Calculated properties

Within MACE-MPA-0 (machine-learned potential), a neutral v_Te center in Sc8As3Te3Se (#166) (30-site supercell, all Δμ = 0 relative to the elemental phases) is found to have a defect formation enthalpy ΔHf of 3.4 eV.

ScInLa2Se6 (#6) was studied in HSE06 hybrid DFT, where its mean atomic volume equals 28 Å3/atom.

Zr3Ru4Ga (#166) was studied in DFT (PBEsol), where its average DOS within approximately ±0.4 eV of the Fermi level equals 0.399 states/eV per atom.

The (100) surface of YHf2Zr3N6 (C2/m) (20.6 Å film) was studied in r²SCAN+D3(BJ), where its γ_surf equals 2.1 J/m².

Within r2SCAN meta-GGA, a neutral Co_Rh center in Rh4Co (#87) (30-site supercell) is found to have an average DOS within approximately ±0.4 eV of the Fermi level of 1.202 states/eV per atom, a spin polarization ratio near the Fermi energy of -6.83 %, a net spin magnetisation per cell of 24.17 Bohr magnetons and a maximum atom-resolved spin moment of 2.266 Bohr magnetons.

Within HSE06 hybrid DFT, the (10-10) surface of CoNiGe (P-62m) (5.7 Å film) is found to have an E_vac − EF of 4.4 eV.

Within r²SCAN+rVV10, a sheet of In4Ga2Te3Se3 (Cm) (2 layers) is found to have a cleavage energy of 0.3 J/m².

A 2D slab of NbW3Te8 was studied in PET-MAD-S 1.6 (machine-learned potential) (remark: doubtful: the cell and its end members may not have kept one structure), where its mixing energy relative to isostructural WTe2 and NbTe2 sheets equals -17.43 meV atom⁻¹.

Within r²SCAN+rVV10, an In_Ge center in La2GeMoO8 (#82) (1 of 5 replaced) is found to have an energy of substitution of 3.0 eV.

Within r2SCAN meta-GGA, Sc6Zn2CS (#12) is found to have a formation energy of -0.8 eV/atom.

A neutral O interstitial in InGaF6 (P-31c) (48-atom cell, from the pure elements) was studied in optB88-vdW (remark: doubtful: it includes the strain energy of another functional's geometry), where its defect formation enthalpy ΔHf equals 2.6 eV.

A S_O center (site 3 of 3) in Gd2Ge2O7 (#12) (1 of 21 replaced) was studied in DFT (PBEsol), where its energy of substitution equals 2.7 eV.

The (11-20) surface of TlCdInBr6 (P312) (10.5 Å film) was studied in SG4 (remark: doubtful: it includes the strain energy of another functional's geometry), where its γ_surf equals 0.1 J/m².

A Nb_Si center in zinc-blende SiGe (1 of 27 replaced) was studied in MACE-MPA-0 (machine-learned potential), where its energy of substitution equals 2.5 eV.

Within r2SCAN meta-GGA, the (100) surface of BaVN3 (Cmcm) (6.4 Å film) is found to have a net magnetization of 0.1 μB per atom.

A 2D slab of HgPtCl6 (#12) (2-layer slab) was studied in HISS, where its EA equals 5.1 eV.

Ag6GeSO8 (#141) was studied in DFT (PBEsol), where its formation energy equals -0.8 eV/atom.

Within DD-r²SCANH, a Cr_S center (site 3 of 3) in TiS3 (#11) (1 of 24 replaced) is found to have a computed maximum gap around the Fermi energy of 0.878 eV, a computed gap between the highest occupied and lowest unoccupied levels of 0.878 eV, a net spin magnetisation per cell of 4 Bohr magnetons and a maximum atom-resolved spin moment of 3.193 Bohr magnetons. Experiment gives undoped TiS3 (P21/m) a band gap of 0.9 eV (77 K, photocurrent spectroscopy).

Within r²SCAN+SOC, the (110) surface of ScAuZnIn (#216) (slab thickness = 4.7 Å) is found to have a computed bandgap energy of 0.0 eV.

AgHg2BS4 (Pmn21) was studied in r2SCAN meta-GGA, where its a-axis lattice constant equals 7.797 Å, its length of lattice vector b equals 6.619 Å and its c-axis lattice parameter equals 6.456 Å.

Within DFT (PBEsol), LiVTiSe4 (#8) (remark: without LO-TO splitting) is found to have an ω_max(Γ) of 335 cm^-1.

Within HSE06 hybrid DFT, the (010) surface of CsHgBrI2 (#11) (slab thickness = 10.1 Å) is found to have an ionization potential of 6.6 eV.

Within HSE06 hybrid DFT, As substituting for Se in a sheet of VSe2 (1 in 24) is found to have a computed maximum gap around the Fermi energy of 0.583 eV, a net spin magnetisation per cell of 13 Bohr magnetons and a maximum atom-resolved spin moment of 1.484 Bohr magnetons.

A neutral v_Al center (site 2 of 2) in Ir5GaAl4 (#123) (40-site supercell) was studied in r²SCAN+SOC, where its average DOS within approximately ±0.4 eV of the Fermi level equals 0.142 states/eV per atom.

Within DFT (PBEsol), W3Ir (Pm-3n) is found to have a bulk modulus B0 of 339 GPa.

Within r2SCAN meta-GGA, a 2D slab of Mg2MnCl6 (#12) (layer number N = 1) (remark: doubtful: it includes the strain energy of another functional's geometry) is found to have a formation energy of -2.0 eV/atom.

The (110) surface of Ga2SnTe (#122) (slab thickness = 13.1 Å) was studied in HLE16, where its ionization potential equals 5.5 eV.

Within r2SCAN meta-GGA, Na substituting for Hf in Hf2ZrIr9 (P4/mmm) (1 in 4) is found to have an average DOS within approximately ±0.4 eV of the Fermi level of 0.798 states/eV per atom.

A Lu_Pt center in 1T-PtTe2 (1 of 9 replaced) was studied in DFT (PBEsol), where its a-axis lattice constant equals 4.037 Å, its c-axis lattice parameter equals 5.378 Å, its ⟨d⟩ from the doped site to its 6 NNs equals 2.882 Å and its ΔV_atom/V_atom equals 4.100 %.

Within PET-MAD-S 1.6+D3(BJ) (machine-learned potential), the (100) surface of SrYSe2F (#129) (slab thickness = 10.1 Å) is found to have a γ_surf of 1.0 J/m².

A neutral P_i center in Ga4Al2PAs5 (#1) (24-site supercell) was studied in DFT-LDA, where its computed gap between the highest occupied and lowest unoccupied levels equals 0.000 eV.

BiVO4 (#5) was studied in r2SCAN meta-GGA, where its a-axis lattice constant equals 7.733 Å, its length of lattice vector b equals 5.484 Å, its c-axis lattice parameter equals 5.263 Å, its density ρ equals 5.803 g/cm^3, its mean nearest-neighbour distance equals 1.781 Å and its lattice angle β of the conventional cell equals 123.8 °. Measurements on BiVO4 (pucherite, Pbcn) find a density of 6.57 g/cm³ (calculated from X-ray cell).